First-principles data

* anti-NiAs-type NbN: GGA-PBE volume 10.7 Å³ per atom [experiment: volume = 10.55 Å³/atom (diffraction)]
* griceite (LiF), (111) plane strained biaxially by +1%: SCAN volume 8.2 Å³ per atom [experiment: unstrained LiF (Fm-3m): volume = 8.17 Å³/atom (diffraction)]
* beta-Sn, (001) plane strained biaxially by -0.8%: GGA-PBEsol volume 26.6 Å³ per atom [experiment: unstrained Sn (I41/amd): volume = 27.06 Å³/atom (298 K, diffraction)]
* fluorite-type Ga2Pt (Fm-3m): LAK volume 18.0 Å³ per atom [experiment: volume = 17.21 Å³/atom (diffraction)]
* AlGaP2 (P-4m2): GFN1-xTB (tight binding) volume 21.9 Å³ per atom
* Hf2ZrC3 (P-3m1): PET-MAD-S 1.6 (machine-learned potential) volume 12.7 Å³ per atom
* w-BN (P63mc): revPBE+D3(BJ) volume 5.8 Å³ per atom [experiment: BN (F-43m): volume = 5.91 Å³/atom (diffraction)]
* cubic diamond (C): SCC-DFTB (tight binding) volume 5.6 Å³ per atom [experiment: volume = 5.67 Å³/atom (313 K, diffraction)]
* half-Heusler MgPdSb (F-43m): GGA-PBEsol volume 20.5 Å³ per atom
* zinc-blende AlAs, (111) plane strained biaxially by -1%: GGA-PBE volume 23.3 Å³ per atom [experiment: unstrained AlAs (F-43m): volume = 22.67 Å³/atom (diffraction)]
* GeSi3 (P-4m2): r²SCAN volume 20.8 Å³ per atom
* B1 ScSb, at p = 6 GPa: LDA volume 22.1 Å³ per atom [experiment: ScSb (Fm-3m) at ambient pressure: volume = 25.05 Å³/atom (diffraction)]
* hcp Ag (P63/mmc), [1-100] axis strained uniaxially by +2%: revPBE volume 18.4 Å³ per atom [experiment: unstrained Ag (P63/mmc): volume = 17.81 Å³/atom (diffraction)]
* Al3Cu (Cmmm): GGA-PBEsol volume 14.7 Å³ per atom
* fluorite-type Ga2Au, at p = 10 GPa: GGA-PBEsol volume 17.2 Å³ per atom [experiment: Ga2Au (Fm-3m) at ambient pressure: volume = 18.57 Å³/atom (diffraction)]
* MgKAs (P4/nmm): LDA volume 25.4 Å³ per atom
* rock-salt SnSe (Fm-3m): GGA-PBE volume 27.7 Å³ per atom [experiment: volume = 27.27 Å³/atom (diffraction)]
* TiSiC2 (P3m1), [1-100] axis strained uniaxially by -1%: r²SCAN volume 11.6 Å³ per atom
* GaAg2Au (P-6m2): AM05 volume 16.7 Å³ per atom
* Ti2ZrHfN2 (Amm2): PET-OMAD-S (machine-learned potential) volume 13.7 Å³ per atom
* MoW3 (P42/mmc): r²SCAN volume 16.1 Å³ per atom
* wurtzite ZnS (P63mc), [0001] axis strained uniaxially by +1%: PW91 volume 20.7 Å³ per atom [experiment: unstrained ZnS (P63mc): volume = 19.81 Å³/atom (diffraction)]
* face-centered cubic Al, (001) plane strained biaxially by -1.5%: GGA-PBEsol (remark: doubtful: the k-mesh, or the interpolation on it, may be too coarse) volume 15.9 Å³ per atom [experiment: unstrained Al (Fm-3m): volume = 16.41 Å³/atom (diffraction)]
* WGeSi (I4mm): GGA-PBEsol volume 14.1 Å³ per atom
* InAlO3 (R3m), -1% biaxial strain in the (0001) plane: GGA-PBEsol volume 10.8 Å³ per atom
* γ-VH2 (Fm-3m), (001) plane strained biaxially by -1.5%: GGA-PBE volume 6.1 Å³ per atom [experiment: unstrained VH2 (Fm-3m): volume = 6.49 Å³/atom (diffraction)]
* InGa2P3 (P3m1): GGA-PBE volume 22.9 Å³ per atom
* rhombohedral NaN3, [11-20] axis strained uniaxially by +1%: SevenNet-0 (machine-learned potential) volume 15.3 Å³ per atom
* B2AlP2Sb (I-4m2): GGA-PBEsol volume 16.5 Å³ per atom
* MoMgN2 (P63/mmc), (0001) plane strained biaxially by +2%: GGA-PBEsol volume 9.9 Å³ per atom [experiment: unstrained MoMgN2 (P63/mmc): volume = 9.68 Å³/atom (298 K, diffraction)]
* NbP (Cmcm): GGA-PBEsol volume 14.9 Å³ per atom
* Pt (Fm-3m): optB88-vdW volume 15.8 Å³ per atom [experiment: volume = 15.08 Å³/atom (diffraction)]